Computed values

ScInTe2H2 in Pmm2 by LDA -> E_form -0.47 eV per atom
Ga2In2SeTe3 in Pmm2, orthorhombic, under 4.5 GPa by vdW-DF2 -> electronic density of states near the Fermi level (within about 0.2 eV) 0.367 states/eV per atom
Ru2FeNiSi8 in R3m by PBE -> electronic density of states near the Fermi level (within about 0.4 eV) 0.460 states/eV per atom
MoSi4Ti in Amm2, orthorhombic, (001) plane strained biaxially by +1% by LDA -> computed band gap 0.00 eV
iron phosphate (FePO4) in P6422, hexagonal by revTPSS (remark: not the ground state; doubtful: it includes the strain energy of another functional's geometry) -> E_form -1.76 eV per atom [experiment: FePO4 (phase not stated): formation enthalpy -299.6 kcal/mol, or -2.165 eV/atom (298 K)]
AlGaIn2O6 in R3, rhombohedral by PBE -> electron effective mass 0.22 m_0
GeCO4 in Cc, on the lattice of SnCO4 by PBE -> computed band gap 2.62 eV
Li2S2V in P-4m2, tetragonal by PBE -> computed band gap 0.00 eV
Bh CoPt in P-6m2 by PBEsol -> average volume per atom 13.1 Å³ per atom [experiment: CoPt (P4/mmm): volume 13.34 Å³/atom (diffraction)]
NbScSe2Te2, 2D slab by PBE -> electronic density of states near the Fermi level (within about 0.2 eV) 0.359 states/eV per atom
AuCuIn2Sn4 in P-3m1, -2.4% biaxial strain in the (10-10) plane by r²SCAN -> cell length c 11.43 Å, volumetric mass density 8.187 g cm⁻³, ⟨dNN⟩ 2.775 Å, shortest Au nearest-neighbour distance 2.822 Å, longest Au–neighbour distance in the first coordination sphere 2.957 Å, strain component in the direction normal to (10-10) 2.718 %
BaO6SrZr2 in Pmm2, orthorhombic by HSE06 (remark: doubtful: the cell's symmetry or starting geometry may have kept it from a lower structure) -> computed band gap 4.83 eV
A15 Ta3Au in Pm-3n, +1.5% biaxial strain in the (110) plane by SevenNet-0 (machine-learned potential) -> elastic strain energy 4.706 meV atom⁻¹, half-trace of the in-plane stress tensor (compression negative) 2.799 GPa
tetragonal perovskite lead titanate by PBEsol -> hole eff. mass (directional harmonic avg.) 0.470 m_0
NbO5Ta in Pmn21, orthorhombic, (010) plane strained biaxially by -0.75% by PBEsol -> longest Nb–neighbour distance in the first coordination sphere 2.199 Å, strain component in the direction normal to (010) 0.450 %
HfSe4Ti in Cmmm, orthorhombic by PBEsol -> E_form -1.07 eV per atom
Mn2Na3O6Pd in C2/m, monoclinic by PBE+U -> average volume per atom 11.5 Å³ per atom
Ca2O4Os in Cmce, orthorhombic by r²SCAN -> volumetric mass density 6.207 g cm⁻³, ⟨dNN⟩ 2.080 Å, length of lattice vector a 12.52 Å, b-axis length 5.346 Å, cell length c 5.346 Å, average of the 6 shortest interatomic distances from the Os site 1.999 Å
NbO6Sr2W in P4/m, tetragonal, under 8 GPa by LDA -> electronic density of states near the Fermi level (within about 0.2 eV) 0.230 states/eV per atom
MgLaAlO4 in I4mm by PBE -> computed minimum direct band gap 2.654 eV
MgO4Ti2 spinel in Fd-3m, cubic, (001) plane strained biaxially by -1% by r²SCAN -> average volume per atom 10.8 Å³ per atom
HZO (HfZrO4) in P-4m2, tetragonal by r²SCAN (remark: doubtful: it includes the strain energy of another functional's geometry) -> E_form -3.83 eV per atom
CuI6Ni2, 2D slab by HSE06 (remark: doubtful: the k-mesh, or the interpolation on it, may be too coarse) -> computed band gap 0.00 eV
AlCoO3 in R-3, rhombohedral, under 6 GPa by PET-MAD-S 1.6 (machine-learned potential) -> average volume per atom 8.3 Å³ per atom